Ag2Zn9Al [P4/mmm] by r2SCAN -> absorption of a small sphere in water (400 to 700 nm) 8.2 μm²/μm³, absorption of a small sphere in water (700 to 1350 nm) 0.90 μm²/μm³
tetragonal ErBi2O4I [P4/mmm, tetragonal] by r²SCAN shifted to the HSE06 gap (remark: 4f levels left out) -> calculated onset above band gap 0.55 eV, onset of direct absorption at 10 per μm 3.60 eV, direct absorption at 589 nm 0.00 per μm, efficiency of an ideal solar cell 0.5 μm thick by direct absorption 5.9 %
rhombohedral cesium palladium antimonide Cs6PdSb2 [R-3m, rhombohedral] by r²SCAN+rVV10 -> permittivity at 633 nm (ε1) 6.3, permittivity at 633 nm (ε2) 3.9
orthorhombic LuSeI [Pmmn, orthorhombic] by r²SCAN + SOC -> valence split off energy 0.73 eV, valence spin splitting 0.00 meV, valence spin splitting coefficient α 0.00 eV Å, conduction spin splitting 0.00 meV, conduction spin splitting coefficient α 0.00 eV Å
monoclinic potassium lithium iron iodide KLiFe2I8 [C2/m, monoclinic] by r²SCAN+U+rVV10 -> sizes of spin moments (with spin-orbit coupling, Fe) 3.81 μB
orthorhombic Ca-Mg-Au compound CaMg2Au6 [Immm, orthorhombic] by r2SCAN -> unscreened plasma energy of free electrons 5.88 eV, least unscreened plasma energy over polarisations 4.81 eV, lowest plasmon 8.72 eV, plasmonic quality −ε1/ε2 at 633 nm 0.77, sunlight absorbed by an opaque piece 29 %, daylight through a 10 nm film 31 %
monoclinic scandium iron carbide Sc2Fe17C2 [C2/m, monoclinic] by r2SCAN -> electrons per atom (filled shells, Sc 3d) 1.8, band centre from the Fermi level (filled shells, Sc 3d) -2.12 eV, electrons per atom (filled shells, Fe 3d) 6.7, band centre from the Fermi level (filled shells, Fe 3d) -2.61 eV, electrons per atom (filled shells, C 2p) 3.5, band centre from the Fermi level (filled shells, C 2p) -4.65 eV
hexagonal calcium ruthenium boride CaRu3B2 [P6/mmm, hexagonal] by r2SCAN -> net magnetic moment 0.3 μB/atom
orthorhombic AgTaO3 by r2SCAN -> volume 12 Å³/atom; vs observed: AgTaO3 (R3c): volume = 12.10 Å³/atom (diffraction)
Hg3UTe2Cl6 [P21/c] by r²SCAN+rVV10 -> elastic constant (C44) 9.8 GPa, elastic constant (C55) 10.6 GPa, elastic constant (C66) 11.1 GPa, elastic constant (C15) -1.6 GPa, elastic constant (C25) -8.9 GPa, elastic constant (C35) 4.0 GPa
cubic scandium gallium fluoride ScGaF6 [Fm-3m, cubic] by r2SCAN -> field gradient Vzz (Sc) 0.00 ×10²¹ V/m², field gradient Vzz (Ga) 0.00 ×10²¹ V/m², field gradient Vzz (F) 11.4 ×10²¹ V/m², field gradient's asymmetry (F) 0.00
orthorhombic rubidium silver zinc selenide RbAgZnSe2 [Cmme, orthorhombic] by HSE06 -> calculated band gap 2.5 eV
monoclinic strontium gallium tungsten oxide Sr2GaWO6 [P2_1/c, monoclinic] by r²SCAN+U -> volume 12 Å³/atom
MnAu6Al [I4/mmm] by r2SCAN -> colour CIELAB (L*) 81, colour CIELAB (a*) 1, colour CIELAB (b*) 7, colour CIELAB (C*) 7
Mg6RhCu5 [Cmmm] by r2SCAN -> plasma frequency 6.76 eV, rms Fermi velocity 8.70 ×10⁵ m/s, resistivity times mean free path 9.70 ×10⁻¹⁶ Ω m², lowest plasma frequency 6.59 eV, highest plasma frequency 6.96 eV, resistivity times mean free path along best axis 9.24 ×10⁻¹⁶ Ω m²
tetragonal Nb-W-Ir compound NbWIr2 [P4/mmm, tetragonal] by r2SCAN -> absorption of a small sphere in water (400 to 700 nm) 8.5 μm²/μm³, absorption of a small sphere in water (700 to 1350 nm) 6.0 μm²/μm³
tetragonal Fe-Rh-Zn-Ga compound Fe2Rh4ZnGa [P4/mmm, tetragonal] by r2SCAN -> volume 13 Å³/atom
orthorhombic holmium zirconium sulfide Ho2ZrS5 [Pnma, orthorhombic] by r2SCAN -> formation energy -2.2 eV/atom
triclinic copper indium ruthenium oxide Cu2InRuO6 [P-1, triclinic] by r2SCAN -> formation energy -1.1 eV/atom
hexagonal titanium manganese aluminum germanide Ti3MnAl3Ge2 [P-62m, hexagonal] by r2SCAN -> mean Bader charge (Ti) 1.24 e, mean Bader charge (Mn) -3.27 e, mean Bader charge (Al) 1.41 e, mean Bader charge (Ge) -2.35 e
ZrRhGa5 [P4/mmm] by r2SCAN -> states at the Fermi level 0.31 per eV per atom
monoclinic Mg3Co3(AsO4)4 [P2_1/c, monoclinic] by r²SCAN+U -> distance to the next valence band of its spin 0.00 eV
monoclinic indium tin sulfide In10SnS14 [Pm, monoclinic] by r2SCAN -> electrons per atom (filled shells, S 3p) 4.6, band centre from the valence band top (filled shells, S 3p) -2.59 eV
tetragonal potassium vanadium chloride KVCl4 [I-4, tetragonal] by r²SCAN+U+rVV10 -> effective density of valence states at 300 K 4.6e+20 per cm³, distance to the next valence band of its spin 0.08 eV, distance to the valence top of the other spin 1.63 eV